Computed values

Q: What does r2SCAN meta-GGA give for cubic SrTiO3 (Pm-3m) (on the r2SCAN+D4 structure)?
A: The ion-clamped dielectric constant is 5.63.
In experiments on SrTiO3 (Pm-3m), the electronic permittivity is 6.1 (from refractive index squared).

Q: What does HSE06 hybrid DFT give for rutile TiO2 (P4_2/mnm)?
A: The K0 is 241 GPa.
In experiments on TiO2 (P42/mnm), the bulk modulus is 216 GPa (rutile, 298 K).

Task: estimate the r2SCAN meta-GGA result for tetragonal LaCuOS (P4/nmm).
Answer: volume 17 A^3/atom
As measured, LaCuOS (P4/nmm) has a volume of 17.00 Å³/atom (diffraction).

Q: What does r2SCAN0 give for monoclinic BaNd2Ti3O10 (P2_1/m) (remark: it relaxed far from the starting structure)?
A: The lattice constant a is 7.652 Å, the length of lattice vector b is 7.574 Å, the lattice constant c is 14.407 Å and the lattice angle β is 97.54 °.

Task: estimate the optB88-vdW result for alpha-SrSiO3 (C2/c).
Answer: formation energy -3.2 eV/atom
In experiments on it, the formation enthalpy is -1633.9 kJ/mol (298 K).

Q: What does revTPSS give for Co3Al2Si3O12 (Ia-3d)?
A: The volume is 9 A^3/atom.
In experiments on Co3Al2Si3O12 (Ia-3d), the volume is 9.40 Å³/atom (diffraction).

Task: estimate the B3LYP result for monoclinic BeAl6O10 (P2_1/c).
Answer: calculated energy band gap 7.8 eV

Q: What does DFT (PBE) give for Ta (Im-3m)?
A: The rigidity modulus μ of the isotropic aggregate is 64.9 GPa, the Young's modulus of a randomly oriented polycrystal is 175 GPa, the isotropic Poisson's ratio is 0.351, the C11 is 265 GPa, the C12 is 162 GPa and the C13 is 162 GPa.
Experiment gives it a shear modulus of 68.9 GPa (293 K, isotropic aggregate), a Young's modulus of 188 GPa (bcc), a Poisson's ratio of 0.342 (fiber), a C11 of 267 GPa (single crystal, 300 K) and a C12 of 161 GPa (bcc, single crystal, 298 K).

Task: estimate the r2SCAN+D4 result for CoTiO3 (R-3).
Answer: volume 10 A^3/atom
Experimentally, CoTiO3 (R-3) has a volume of 10.27 Å³/atom (diffraction).

Task: estimate the QSGW result for PbFCl-type BiOBr (geometry: r2SCAN-rVV10).
Answer: calculated minimum direct energy gap 4.41 eV
Measurements on it find a smallest direct gap of 3.0 eV (293 K, optical absorption).

Q: What does r2SCANh give for MgIn2S4 (Imma)?
A: The calculated minimum direct energy gap is 2.13 eV.

Q: What does MS2 give for rhombohedral ReCl3 (R-3m) (remark: it relaxed far from the starting structure)?
A: The volume is 29 A^3/atom.
Experiment gives it a volume of 26.13 Å³/atom (diffraction).